Calculated properties

LDA predicts that Li3Au (Fm-3m, No. 225) (ε_[001] = -1.5%, uniaxial) has a volume per atom of 14 Å^3/atom. Experimentally, unstrained Li3Au (Fm-3m) has a volume of 15.64 Å³/atom (diffraction).
PBEsol gives alpha-alane (AlH3) (at a pressure of 20 GPa) a volume per atom of 6 Å^3/atom. When AlH3 (Pnnm) at ambient pressure is measured, the volume is 9.52 Å³/atom (293 K, diffraction).
PET-MAD-S 1.6 (machine-learned potential) predicts that SiGe (Imm2) has a volume per atom of 23 Å^3/atom.
PBE predicts that AuGa2 (Fm-3m) has a volume per atom of 20 Å^3/atom. When AuGa2 (Fm-3m) is measured, the volume is 18.57 Å³/atom (diffraction).